Computed values

Q: What does PBEsol+SOC give for TaW (Cmmm)?
A: The calculated VBM–CBM gap is 0.00 eV.

Q: What does LDA give for Ti6GaSb (P-6m2) (at 10 GPa)?
A: The calculated VBM–CBM gap is 0.00 eV.

Task: estimate the HSE06@PBE result for trigonal ordered ZnS₀.₇₅Se₀.₂₅ (P3m1, No. 156).
Answer: calculated VBM–CBM gap 2.71 eV

Task: estimate the PW91 result for B3 aluminium antimonide.
Answer: calculated VBM–CBM gap 1.26 eV
Experimentally, it has a band gap of 1.6 eV.

Task: estimate the vdW-DF2 result for tetragonal MnPt₃ (P4/mmm, No. 123) (remark: not the ground state).
Answer: calculated VBM–CBM gap 0.00 eV

Task: estimate the GGA-PBEsol result for PbGeSi (Imma).
Answer: calculated VBM–CBM gap 0.00 eV

Task: estimate the r²SCAN result for trigonal ordered Si₂.₅Ge₀.₅C₂ (P3m1, No. 156) (at 16 GPa).
Answer: calculated VBM–CBM gap 0.00 eV

Q: What does PBE+D3(BJ) give for monoclinic SSnTe (P2₁/m, No. 11) (+3% equibiaxial strain in (010))?
A: The calculated VBM–CBM gap is 0.00 eV.

Q: What does LAK give for trigonal ordered Ga₀.₁₂₅Al₀.₈₇₅N (P3m1, No. 156)?
A: The calculated VBM–CBM gap is 4.51 eV.

Task: estimate the GGA-PBE result for orthorhombic CaCuOS (Pmmm, No. 47) (at 15 GPa).
Answer: calculated VBM–CBM gap 0.00 eV

Task: estimate the GGA-PBE result for CuScO2 (R3m) (on the lattice of CuGaO2).
Answer: calculated VBM–CBM gap 0.00 eV
In experiments on unstrained CuScO2 (phase not stated), the band gap is 3.5 eV.

Task: estimate the LDA result for orthorhombic tritantalum pentanitride (-1.2% equibiaxial strain in (001)).
Answer: calculated VBM–CBM gap 0.99 eV

Q: What does PBE0 give for Ge2HfN4 (P21/m)?
A: The calculated VBM–CBM gap is 3.59 eV.

Task: estimate the PBE0 result for rock-salt rubidium chloride (Fm3̄m, No. 225).
Answer: calculated VBM–CBM gap 7.00 eV
Measurements on RbCl (Fm-3m) find a band gap of 8.2 eV (rocksalt, 80 K, direct, Γ15(3/2)-Γ1 interband threshold, optical absorption).

Q: What does SCAN give for HfSn3O8 (Cmmm)?
A: The calculated VBM–CBM gap is 1.49 eV.

Q: What does GGA-PBEsol give for trigonal CoIrMo₂ (P3m1, No. 156) (+0.5% equibiaxial strain in (0001))?
A: The calculated VBM–CBM gap is 0.00 eV.